{"formula": "cubic ordered Cd₀.₇₅Zn₀.₂₅Se", "sg": "P4̄3m", "case": "point defect Sb_{Se}, 1/16 substitution", "xc": "GGA-PBEsol", "lattice parameter along the a axis [Å]": 5.997, "average distance from the dopant site to its 4 nearest neighbors [Å]": 2.684, "ΔV/V (per-atom volumes) [%]": 1.165}
{"formula": "rhombohedral Ti₂CN", "sg": "R3̄m", "xc": "GGA-PBEsol", "lattice parameter along the a axis [Å]": 3.004, "cell length c [Å]": 14.74, "crystallographic density Dx [g/cm^3]": 5.266, "average nearest-neighbor distance ⟨dNN⟩ [Å]": 2.123, "minimum atomic pair distance r_min [Å]": 2.122}
{"formula": "trigonal ordered MoS₁.₇₅Se₀.₂₅", "sg": "P3m1", "case": "point defect Br_{S} (site 5 of 7), 14.3% Br doping", "xc": "PBE+D3(BJ)", "lattice parameter along the a axis [Å]": 3.171, "cell length c [Å]": 24.94, "average distance from the dopant site to its 3 nearest neighbors [Å]": 2.684, "ΔV/V (per-atom volumes) [%]": 3.090}
{"formula": "RhIr3O8", "sg": "Cmmm", "xc": "LDA", "lattice parameter along the a axis [Å]": 6.271, "lattice constant b [Å]": 6.295, "cell length c [Å]": 6.242}
{"formula": "tetragonal HfSnO₄", "sg": "P4̄m2", "case": "point defect Ta_{Sn}, 1/4 substitution", "xc": "r²SCAN", "lattice parameter along the a axis [Å]": 3.591, "cell length c [Å]": 5.227, "average distance from the dopant site to its 4 nearest neighbors [Å]": 2.012, "ΔV/V (per-atom volumes) [%]": -0.127}
{"formula": "trigonal ordered Sn₀.₁₂₅Ge₀.₆₂₅Si₀.₂₅", "sg": "P3m1", "xc": "GGA-PBEsol", "lattice parameter along the a axis [Å]": 4.033, "cell length c [Å]": 13.31}
{"formula": "TiSiO4", "sg": "Cmmm", "case": "under -2% of biaxial strain in the (001) plane (on the ordered crystal's own axes)", "xc": "GGA-PBE", "lattice parameter along the a axis [Å]": 6.170, "lattice constant b [Å]": 6.233, "cell length c [Å]": 2.840}
{"formula": "trigonal W₂Mo₂S₅Se₃", "sg": "P3m1", "case": "point defect Nb_{W} (site 1 of 2), 1/6 substitution", "xc": "PBE+D3(BJ)", "lattice parameter along the a axis [Å]": 3.212, "cell length c [Å]": 24.53, "average distance from the dopant site to its 6 nearest neighbors [Å]": 2.450, "ΔV/V (per-atom volumes) [%]": 0.191}
{"formula": "orthorhombic InGa₄As₃Sb₂", "sg": "Imm2", "xc": "GGA-PBE", "lattice parameter along the a axis [Å]": 4.254, "lattice constant b [Å]": 4.269, "cell length c [Å]": 30.14, "crystallographic density Dx [g/cm^3]": 5.231, "average nearest-neighbor distance ⟨dNN⟩ [Å]": 2.574, "minimum atomic pair distance r_min [Å]": 2.535}
{"formula": "monoclinic ordered Sn₀.₅Ge₀.₅", "sg": "Pm", "case": "point defect P_{Ge} (next to 2 Ge and 2 Sn), 12.5% P doping", "xc": "GGA-PBEsol", "lattice parameter along the a axis [Å]": 5.994, "lattice constant b [Å]": 4.403, "cell length c [Å]": 8.578, "average distance from the dopant site to its 4 nearest neighbors [Å]": 2.539, "ΔV/V (per-atom volumes) [%]": -0.676}
{"formula": "Sc4In3N7", "sg": "P-1", "xc": "GGA-PBEsol", "lattice parameter along the a axis [Å]": 3.236, "lattice constant b [Å]": 7.211, "cell length c [Å]": 7.832}
{"formula": "Ti2Ga", "sg": "P63/mmc", "observed": "a = 4.514 Å (B8_2 (Ni2In type))", "xc": "GGA-PBEsol", "lattice parameter along the a axis [Å]": 4.480, "cell length c [Å]": 5.391}
{"formula": "trigonal ordered HfS₁.₆Se₀.₄", "sg": "P3̄m1", "case": "point defect As_{Se}, 1/6 substitution", "xc": "PBE+D3(BJ)", "lattice parameter along the a axis [Å]": 3.619, "cell length c [Å]": 28.89, "average distance from the dopant site to its 3 nearest neighbors [Å]": 2.679, "ΔV/V (per-atom volumes) [%]": -0.993}
{"formula": "cubic ZrNi₂", "sg": "Fd3̄m", "case": "point defect Ti_{Zr}, 25% Ti doping", "xc": "GGA-PBEsol", "lattice parameter along the a axis [Å]": 6.812, "average distance from the dopant site to its 16 nearest neighbors [Å]": 2.835, "ΔV/V (per-atom volumes) [%]": -2.599}
{"formula": "cubic perovskite RbCdF₃", "case": "point defect Sr_{Rb}, 1/8 substitution", "xc": "r²SCAN", "lattice parameter along the a axis [Å]": 4.437, "average distance from the dopant site to its 12 nearest neighbors [Å]": 2.862, "ΔV/V (per-atom volumes) [%]": 0.579}
{"formula": "hexagonal Cu₃Sn", "sg": "P6₃/mmc", "observed": "Cu3Sn (phase not stated): density = 8.9 g/cm³ (298 K)", "xc": "GGA-PBEsol", "lattice parameter along the a axis [Å]": 5.489, "cell length c [Å]": 4.262, "crystallographic density Dx [g/cm^3]": 9.238, "average nearest-neighbor distance ⟨dNN⟩ [Å]": 2.609, "minimum atomic pair distance r_min [Å]": 2.573}
{"formula": "trigonal WMoS₃Se", "sg": "P3m1", "case": "point defect Fe_{Mo}, 1/4 substitution", "xc": "PBE+D3(BJ)", "lattice parameter along the a axis [Å]": 3.184, "cell length c [Å]": 12.19, "average distance from the dopant site to its 6 nearest neighbors [Å]": 2.334, "ΔV/V (per-atom volumes) [%]": -0.488}
{"formula": "rhombohedral Cs₆OCl₄", "sg": "R3̄c", "case": "point defect S_{Cl} (8-fold site), 1/16 substitution", "xc": "GGA-PBEsol", "lattice parameter along the a axis [Å]": 13.12, "cell length c [Å]": 16.46, "average distance from the dopant site to its 8 nearest neighbors [Å]": 3.511, "ΔV/V (per-atom volumes) [%]": -0.324}
{"formula": "wurtzite ZnO", "observed": "a = 3.25, c = 5.206 Å", "xc": "GGA-PBEsol", "lattice parameter along the a axis [Å]": 3.238, "cell length c [Å]": 5.226}
{"formula": "cubic VCo₂Sn", "sg": "Fm3̄m", "observed": "a = 5.98 Å", "xc": "GGA-PBE", "lattice parameter along the a axis [Å]": 6.016, "crystallographic density Dx [g/cm^3]": 8.771, "average nearest-neighbor distance ⟨dNN⟩ [Å]": 2.605, "mean separation ⟨d⟩ between cobalt and its 8 closest neighbors [Å]": 2.605}
{"formula": "CuAu-ordered Al₀.₅Ga₀.₅N", "case": "point defect S_{N}, 1/16 substitution", "xc": "GGA-PBE", "lattice parameter along the a axis [Å]": 3.213, "cell length c [Å]": 4.530, "average distance from the dopant site to its 4 nearest neighbors [Å]": 2.304, "ΔV/V (per-atom volumes) [%]": 4.468}
{"formula": "rock-salt LiH", "observed": "a = 4.08 Å (NaCl type, 298 K), density = 0.78 g/cm³ (relative density)", "xc": "GGA-PBE", "lattice parameter along the a axis [Å]": 3.999, "crystallographic density Dx [g/cm^3]": 0.826, "average nearest-neighbor distance ⟨dNN⟩ [Å]": 1.999, "mean separation ⟨d⟩ between lithium and its 6 closest neighbors [Å]": 1.999}
{"formula": "monoclinic ordered Ta₀.₅Nb₀.₅P₂", "sg": "Cm", "case": "point defect Sn_{Nb}, 1/6 substitution", "xc": "r²SCAN", "lattice parameter along the a axis [Å]": 8.882, "lattice constant b [Å]": 3.334, "cell length c [Å]": 7.559, "average distance from the dopant site to its 11 nearest neighbors [Å]": 2.914, "ΔV/V (per-atom volumes) [%]": 1.579}
{"formula": "hexagonal AlZn", "sg": "P6̄m2", "case": "point defect Ag_{Al}, 1/18 substitution", "xc": "GGA-PBEsol", "lattice parameter along the a axis [Å]": 2.787, "cell length c [Å]": 4.592, "average distance from the dopant site to its 12 nearest neighbors [Å]": 2.807, "ΔV/V (per-atom volumes) [%]": -0.121}